Calculated properties

Sc-V-Fe compound Sc₂V₃Fe (P6₃/mmc) / HSE06 / calculated band gap 0.0 eV
La2NiCd4Ge2 (I4/mmm) / PBEsol / volume 23 Å³/atom
Pb₂AlTaO₆ (lead aluminum tantalum oxide) (R3̄) / rev-vdW-DF2 / calculated band gap 2.6 eV
Hf4Si2AsS (P-6m2) / PBEsol / density of states within about 0.2 eV of the Fermi level 0.338 states/eV per atom
TiS₃ (titanium sulfide) (P2₁/m), [010]–[001] shear strain: +4.5% / SCAN+rVV10 / mean electron mass 0.87 m_e
HgCd5S4Te2 (P3m1) / HSE06 / calculated band gap 0.5 eV
Ga₄AlP₅ (gallium aluminum phosphide) (R3m) / HSE06 / calculated band gap 2.3 eV
GeS₂ (P4₂/nmc) / LDA / calculated band gap 1.0 eV; vs observed: GeS2 (amorphous): optical gap 3.07 eV (298 K, Tauc gap)
Mg₂Cd₃S₃Se₂ (Imm2) / HSE12 / calculated smallest direct gap 2.685 eV
CaO₆Br₂ (C2/c) / PBEsol / lowest optical phonon at the zone centre (negative if imaginary) 42.45 cm⁻¹ / mean electronic relative permittivity 3.450 / long-wavelength refractive index (mean over directions) 1.857
Nb-Ag compound Nb₂Ag (P4/nmm) / SevenNet-l3i5 (machine-learned potential) (remark: without LO-TO splitting) / top optical phonon 229 cm-1
NiO (Fm-3m), +1.6% biaxial strain in the (001) plane, other dimensions held / revTPSS (remark: not the ground state) / calculated band gap 0.0 eV; vs observed: unstrained NiO (rocksalt, Fm-3m): band gap 3.8 eV (reflectance)
Pt-Pd-Fe compound PtPd₃Fe₄ (I4/mmm), magnetic moments reversed on every other (100) plane / PBEsol / net moment 0.0 μB/atom
WV₃C₂N₂ (P6̄m2) / LDA (remark: doubtful: it includes the strain energy of another functional's geometry) / energy of formation -0.7 eV/atom
Pb₃Cl₂Br₄ (P3̄m1), in the Sn₃Cl₂Br₄ lattice / HSE12s / onset of strong absorption (10 per μm) 4.478 eV / reflectance at 589 nm 14.85 % / refractive index at 589 nm 2.254 / extinction coefficient at 589 nm 0.000 / refractive index at 193 nm 2.259 / extinction coefficient at 193 nm 2.348
Hf-W-Pt compound Hf₂WPt (P4/mmm) / PBEsol / volume 18 Å³/atom